Simulation summary

With PBEsol, we obtain for ordered Rb2Se0.5Te0.5 (space group R-3m) a low-frequency dielectric constant of 6.2.

With r2SCAN, we obtain for Ga3AlAs2Sb2 (space group R3m) (remark: without LO-TO splitting) a top zone-centre optical mode of 362 cm⁻¹.

With PBEsol, we obtain for NbRu3 (space group P63/mmc) a lowest ω_opt(Γ) (< 0 if imaginary) of -44.02 cm⁻¹.

Calculations on Cs2PdSe2 (space group Immm) with r2SCAN yield a mean atomic volume of 32.7 Å^3/atom.

Calculations on GaAl4P5 (space group R3m) (on the lattice of GaAl4As5) with GAM yield a calculated smallest direct gap of 1.662 eV.

With r2SCAN, we obtain for BaSrCu3O5 (space group Amm2) (-1% biaxial strain in the (001) plane) a mean atomic volume of 13.9 Å^3/atom.

With HSE06, we obtain for Co2NiAl3 (space group C2/m) (-1.5% biaxial strain in the (001) plane) a calculated bandgap of 0.00 eV.

Calculations on wolframite-type ScNbO4 (space group P2/c) with r2SCAN yield a calculated bandgap of 4.00 eV. In experiments on ScNbO4 (P2/c), the band gap is 4.8 eV (monoclinic wolframite-type, powder, UV-vis diffuse reflectance).

Calculations on Nb5Fe (space group P4/mmm) (+1.6% biaxial strain in the (001) plane, other dimensions held) with r2SCAN yield a lowest ω_opt(Γ) (< 0 if imaginary) of 61.35 cm⁻¹.

Calculations on TiMo2Ru (space group Immm) with AM05 yield a D(E) averaged from about 0.2 eV below to about 0.2 eV above EF of 0.649 states/eV per atom and a ⟨vF⟩ of 5.579 10⁵ m/s.

Calculations on Mg6S2Te3Se (space group P1) with r2SCAN yield an effective mass of electrons of 0.22 m_0.

Calculations on V4Mo2N3 (space group C2) with r2SCAN yield a mean atomic volume of 11.0 Å^3/atom.

With HSE06, we obtain for Mg2CdZn2O5 (space group I-4m2) a formation energy from the elements of -1.88 eV/atom.

Calculations on CaZrGeO5 (space group C2/c) (-1.6% biaxial strain in the (001) plane) with DD-RSH-CAM yield a calculated smallest direct gap of 7.574 eV.

Calculations on MgGa2Se3Te (space group P1) with r2SCAN yield a harmonic mean of the directional hole effective masses of 0.441 m_0.

With PET-MAD-S 1.6 (machine-learned potential), we obtain for ordered ZnS0.6Se0.4 (space group R3m) a directionally averaged lattice thermal conductivity κL at 300 K of 15.51 W/mK, an in-plane (⊥ c) lattice thermal conductivity at 300 K of 17.17 W/mK and an isotropic average of the lattice thermal conductivity tensor at 300 K in the absence of isotopic disorder of 16.26 W/mK.